DFT results

Q: What does r2SCAN give for C1 Ge2 Si5 (Pmm2) (remark: without LO-TO splitting)?
A: The highest zone-center phonon frequency is 575 cm-1.

Measurements on CsI (Pm-3m) find a highest zone-centre phonon of 63.7 cm⁻¹ (give or take 1.7).
Q: What does r2SCAN give for CsI (P63/mmc) (remark: without LO-TO splitting)?
A: The highest zone-center phonon frequency is 68 cm-1.